Simulation summary

When Mg$_{2}$SnGeO$_{6}$ [R3] is calculated with DFT-PBE, the K$_{0}$ is 155 GPa.
We ran MACE-MPA-0 (machine-learned potential) on MgCdIn$_{4}$O$_{8}$ [F-43m] and found that its K$_{0}$ is 125 GPa.
When ZrGe [Fm-3m] is calculated with SevenNet-0 (machine-learned potential), the K$_{0}$ is 107 GPa.
We ran PET-OMat-S (machine-learned potential) on Li$_{2}$SnWO$_{6}$ [R3] and found that its K$_{0}$ is 130 GPa.
When MgCd$_{3}$ [Pm-3m] is calculated with DFT-PBE, the K$_{0}$ is 43 GPa. When MgCd3 (P63/mmc) is measured, the bulk modulus is 40.1 GPa (Voigt average from measured stiffnesses).
When Ti$_{6}$CN$_{5}$ [P-3m1] is calculated with PET-MAD-S 1.6 (machine-learned potential), the K$_{0}$ is 252 GPa.
We ran EAM (force field) on TiPt4Al [F-43m] and found that its K$_{0}$ is 166 GPa.
When stannite Cu$_{2}$ZnGeSe$_{4}$ [I-42m] is calculated with DFT (r2SCAN), the K$_{0}$ is 68 GPa.
We ran optB86b-vdW on B1 InN and found that its K$_{0}$ is 169 GPa. In experiments on it, the bulk modulus is 163 GPa (rock-salt, high-pressure phase, zero-pressure value, energy-dispersive XRD).
We ran PET-OMat-S (machine-learned potential) on In$_{5}$P$_{3}$As$_{2}$ [R3m] and found that its K$_{0}$ is 53 GPa.
When In$_{4}$As$_{3}$Sb [P3m1] is calculated with DFT-PBE, the K$_{0}$ is 44 GPa.
We ran MACE-MPA-0 (machine-learned potential) on rutile SnO$_{2}$ [P4$_{2}$/mnm] (TiO2 (rutile) type input geometry) and found that its K$_{0}$ is 174 GPa. Experimentally, it has a bulk modulus of 218 GPa (cassiterite, isothermal).
We ran MACE-MPA-0 (machine-learned potential) on Na3Cu5O4 [Cm] and found that its K$_{0}$ is 59 GPa.
We ran MACE-MPA-0 (machine-learned potential) on InGa$_{2}$Al$_{3}$Sb$_{6}$ [Pm] and found that its K$_{0}$ is 49 GPa.
We ran DFT-PBEsol on Cd$_{4}$SSe$_{2}$Te [P3m1] and found that its K$_{0}$ is 50 GPa.
When L12 FeNi$_{3}$ [Pm-3m] is calculated with DFT-PBEsol, the K$_{0}$ is 223 GPa.
We ran MACE-MPA-0 (machine-learned potential) on TaMoN$_{2}$ [P-6m2] and found that its K$_{0}$ is 380 GPa.
When diamond-cubic Ge is calculated with DFT-PBEsol, the K$_{0}$ is 67 GPa. Measurements on Ge (Fd-3m) find a bulk modulus of 75.2 GPa (single crystal, 298 K, from single-crystal stiffnesses).
When Pt$_{3}$Cd$_{3}$Ga$_{2}$ [Pmm2] is calculated with SevenNet-l3i5 (machine-learned potential), the K$_{0}$ is 88 GPa.
When B1 CaO is calculated with r²SCAN+D3(BJ), the K$_{0}$ is 121 GPa. In the lab, it shows a bulk modulus of 112.5 GPa (rock salt, single crystal, 298 K, adiabatic, ultrasonic pulse).
When PtPdFe$_{2}$ [P4mm] is calculated with PET-OMat-S (machine-learned potential), the K$_{0}$ is 167 GPa.
We ran DFT-PBE on SnGeSi$_{6}$ [P-42m] and found that its K$_{0}$ is 75 GPa.
When In5P2As2Sb [I-4m2] is calculated with PET-OMAD-S+D3(BJ) (machine-learned potential), the K$_{0}$ is 59 GPa.
When BaCa2Sb2 [P-3m1] is calculated with PET-OMat-S (machine-learned potential), the K$_{0}$ is 30 GPa.
We ran MACE-MPA-0 (machine-learned potential) on ZrTiCN [P4/mmm] and found that its K$_{0}$ is 252 GPa.
We ran PET-OMat-S (machine-learned potential) on CuCo$_{5}$Te$_{8}$ [F-43m] and found that its K$_{0}$ is 73 GPa.
When Heusler LiAg2Sn [Fm-3m] is calculated with DFT-PBEsol, the K$_{0}$ is 75 GPa.
We ran SevenNet-0 (machine-learned potential) on Sr$_{3}$Bi$_{4}$ [Fdd2] and found that its K$_{0}$ is 24 GPa.
We ran DFT-PBEsol on hexagonal WC [P-6m2] and found that its K$_{0}$ is 409 GPa. As measured, it has a bulk modulus of 384 GPa (multi-anvil XRD equation of state).
When parascandolaite (KMgF$_{3}$) is calculated with SevenNet-0 (machine-learned potential), the K$_{0}$ is 69 GPa. In the lab, it shows a bulk modulus of 75.11 GPa (perovskite, single crystal, 293 K, adiabatic, ultrasonic pulse).
We ran PET-OMat-S (machine-learned potential) on FeIr3PtNi3 [P-4m2] and found that its K$_{0}$ is 205 GPa.
We ran PET-OMAD-S (machine-learned potential) on ScGa$_{2}$AlN$_{4}$ [P3m1] and found that its K$_{0}$ is 172 GPa.